According to r2SCAN+rVV10, ordered Rb0.5Na1.5O (#166) has an energy of formation of -1.29 eV/atom.
According to DFT-r2SCAN, LiNb7O12 (#14) has a bulk modulus of 154 GPa.
At the DFT-r2SCAN level, CaW6O12 (R-3) shows a density of 9.30 g/cm³ and a cohesive energy of 6.57 eV/atom.
According to r2SCAN+rVV10, Tl3SrHgTa3O14 (#166) has a bulk modulus of 160 GPa.
According to r2SCAN+U, a neutral O vacancy in FeGa(AsO4)2 (C2) has a change of the net moment by a vacancy of 0.00 μB.
According to DFT-r2SCAN, the lithium orthotantalate(010) surface (#31) has an ionization energy of 6.61 eV.
At the DFT-r2SCAN level, Zn2Ge3O8 (#36) shows a net moment of 0.00 μB/atom.
At the r2SCAN+rVV10 level, InHf3S6 (#166) shows a shear modulus of 20 GPa and a Young's modulus of 50 GPa.
According to a fit to the RPA's screening (on r2SCAN's bands), Zn8In3Ga5O20 (#160) has an inverse range of the screening of 1.41 Å⁻¹.
According to DFT-HSE06, Sr4YCuFe3O11 (#107) has a calculated least direct gap of 2.62 eV.
According to G₀W₀@r2SCAN (with r2SCAN's spin-orbit coupling added), PbMg3Ti4O12 (R-3) has a calculated least direct gap by G0W0 with spin-orbit coupling of 5.34 eV and a calculated excess of the least direct gap over the band gap by G0W0 with spin-orbit coupling of 0.56 eV.
At the DFT-PBEsol level, rock-salt scandium monosulfide (#225) (compare: structure) shows a volume in PBEsol of 17.04 Å³ per atom and a formation energy in PBEsol of -2.009 eV per atom. When it is measured, the volume is 17.23 Å³/atom (diffraction) and the formation enthalpy is -413 kJ/mol (NaCl type, 298 K).
At the vdW-DF3-opt2 level, PbSnSe2 (#38) shows a net moment of 0.00 μB/atom.
According to r2SCAN+rVV10, actinium bromide (#176) has a volume of 33.3 Å³/atom. Measurements on it find a volume of 33.06 Å³/atom (diffraction).
At the DFT-r2SCAN level, the NiCu8P3(0001) surface (#173) shows an adsorption energy of whole H2 in r2SCAN of -0.18 eV.
According to DFT-HSE06, CaFe3Ti4O12 (Im-3) has a calculated band gap of 2.17 eV.
At the DFT-r2SCAN level, Ba2AuBi (Fm-3m) shows an electronic permittivity by r2SCAN of 17.37.
At the DFT-r2SCAN level, Lu27In7ZrN35H (#1) shows an energy of formation of -1.60 eV/atom.
At the DFT-r2SCAN level, the (100) surface of Co21Ge2B6 (Fm-3m) shows a surface energy of 2.30 J/m2.
At the the study of a defect (r2SCAN+rVV10, against HSE06's band edges, with one trapped carrier's self-interaction removed) level, Li_Be in beryllium bromide (#72) shows a defect's formation energy in mid-gap, under the growth that favours it of 0.29 eV.
According to RPBE, the NiCu12Ga3(111) surface (#229) (slab: large) has an adsorption energy of H by RPBE of -0.31 eV, an adsorption energy of CH3 by RPBE of 1.06 eV and an adsorption energy of H less that of CH3 by RPBE of -1.37 eV.
At the DFT-r2SCAN level, the Ti2TaO2N(010) surface (#38) shows a work function of 3.85 eV.
According to DFT-r2SCAN, RbNbB2O6 (Cmc21) has a net moment of 0.00 μB/atom.
According to HSE06+TS (on r2SCAN+rVV10's structures, with its gain from restacking), Na2Ge(OH)6 (R-3) (scheme: MBD-FI, parts: layers) (remark: unreliable with an alkali metal) has an exfoliation energy in HSE06+TS of 54.0 meV/Å².